Computed values

* Ga4 S2 Se1 Te1 (P3m1), -3% biaxial strain in the (0001) plane: DFT (LDA) (remark: doubtful: the gap is so narrow that the bands may be crossed or inverted) calculated Eg^dir 0.336 eV
* In1 N4 Sc2 Y1 (I4/mmm): HSE03 calculated Eg^dir 1.540 eV
* Ca2 O6 Sn1 Ti1 (P4/mmm): DFT (PBE) calculated Eg^dir 2.407 eV
* orthorhombic lanthanum scandate: hybrid DFT (HSE06) calculated Eg^dir 5.894 eV [expt.: band gap 6.0 eV (onset of optical conductivity)]
* lithium sulfide (Fm-3m), on the lattice of Li2Se: DFT (PBEsol) calculated Eg^dir 3.359 eV
* zinc-blende cadmium telluride (F-43m): DFT (LDA) calculated Eg^dir 0.599 eV [expt.: band gap 1.5 eV (zinc blende)]
* ordered Mg0.5Cd0.5Te (P3m1): r2SCAN0 calculated Eg^dir 3.149 eV
* cubic calcium fluoride, +0.5% uniaxial strain along [001]: GW (G₀W₀@PBE) calculated Eg^dir 10.68 eV [expt.: unstrained CaF2 (Fm-3m): smallest direct gap 12.1 eV (far-UV reflectance)]
* SiGe (R-3m): DFT (PBE) calculated Eg^dir 0.397 eV
* Hf1 Pb2 Se6 Zr1 (Cm): DFT (PBEsol) calculated Eg^dir 1.375 eV
* B1 magnesium oxide, -2.4% uniaxial strain along [111]: PBE0@PBE calculated Eg^dir 7.596 eV [expt.: unstrained MgO (Fm-3m): band gap 7.67 eV (ground-state structure, not zinc-blende)]
* cubic BaTiO3 (Pm-3m), +1.5% uniaxial strain along [111]: GW (G₀W₀@PBE) calculated Eg^dir 3.124 eV [expt.: unstrained BaTiO3 (Pm-3m): band gap 3.41 eV (thermal gap from high-temperature equilibrium conductivity (above 600 C), conductivity minimum vs PO2)]
* Cs1 Fe1 Te2 (C2/c): hybrid DFT (HSE06) calculated Eg^dir 1.710 eV, maximum spin magnetic moment on a single atom 3.574 μB
* Pt1 S2 Se2 Ti1 (P2/m): DFT (r2SCAN) calculated Eg^dir 0.432 eV
* anatase titanium dioxide (I4_1/amd), +1% biaxial strain in the (001) plane: GW (G₀W₀@PBE) calculated Eg^dir 3.861 eV [expt.: unstrained TiO2 (anatase, I41/amd): smallest direct gap 3.5 eV]
* IGZO (R3m): GW (G₀W₀@PBE) calculated Eg^dir 2.827 eV [expt.: InGaZnO4 (R-3m): band gap 3.27 eV (powder, optical gap)]